Within HSE06, In₃GaAlN₅ (space group No. 160) is found to have a mean atomic volume of 14 Å3/atom. Within HSE06+D3, N₂O (space group No. 62) (1 GPa) is found to have a mean atomic volume of 14 Å3/atom. TiAu₄ (space group No. 87) (ε_[100] = +0.75%, uniaxial) was studied in EAM (force field), where its mean atomic volume equals 17 Å3/atom. Within MACE-MPA-0 (machine-learned potential), K2SeS (space group P63mc) (+1.5% biaxial strain in the (0001) plane) is found to have a mean atomic volume of 35 Å3/atom. Within AM05, Nb₂Sn (space group No. 69) is found to have a mean atomic volume of 19 Å3/atom. Within PBEsol, ZrSiC₂ (space group No. 156) (biaxial ε_∥ = +2.4%, (0001) plane) is found to have a mean atomic volume of 13 Å3/atom. GaB2P3 (space group P3m1) (-1.6% biaxial strain in the (0001) plane) was studied in WC, where its mean atomic volume equals 14 Å3/atom. BaIn2P2 (space group P63/mmc) was studied in r²SCAN, where its mean atomic volume equals 28 Å3/atom. Measurements on BaIn2P2 (P21/m) find a volume of 26.92 Å³/atom (90 K, diffraction). Within r²SCAN, ZrNbGa4 (space group F-43m) is found to have a mean atomic volume of 16 Å3/atom. CuCo5 (space group P-62m) was studied in mBEEF, where its mean atomic volume equals 11 Å3/atom. Within SevenNet-0 (machine-learned potential), Ba₂LaTaO₆ (space group No. 12) is found to have a mean atomic volume of 17 Å3/atom. Within PBEsol, TiN (space group No. 194) (initial structure: P63/mmc) is found to have a mean atomic volume of 11 Å3/atom. When TiN (Fm-3m) is measured, the volume is 9.49 Å³/atom (diffraction). Within HSEsol, Ce₂Mn₂SiGe (space group No. 99) is found to have a mean atomic volume of 18 Å3/atom. Within r²SCAN, Li₃Ga (space group No. 225) is found to have a mean atomic volume of 16 Å3/atom. BaSr₃O₄ (space group No. 221) was studied in MS-B86bl, where its mean atomic volume equals 19 Å3/atom. NaCaAs (space group F-43m) was studied in PET-OMAD-S (machine-learned potential), where its mean atomic volume equals 27 Å3/atom. Zr₂NbAuN (space group No. 123) was studied in PBEsol, where its mean atomic volume equals 16 Å3/atom. Within LDA, MgPd₅ (space group No. 65) (1.5 GPa) is found to have a mean atomic volume of 14 Å3/atom. Within r²SCAN, AuNi (space group No. 221) is found to have a mean atomic volume of 14 Å3/atom. ScAgTe₂ (space group No. 160) was studied in HSE06, where its mean atomic volume equals 29 Å3/atom. Within vdW-DF3-opt2, BeZn₄S₄Te (space group No. 160) is found to have a mean atomic volume of 20 Å3/atom. Within PET-OMat-S (machine-learned potential), AlP (space group No. 187) is found to have a mean atomic volume of 17 Å3/atom. Within r2SCAN+D3(BJ), CsRbTlInO4 (space group P2/m) is found to have a mean atomic volume of 17 Å3/atom. Bi₂SeO₆ (space group No. 68) was studied in r²SCAN, where its mean atomic volume equals 14 Å3/atom.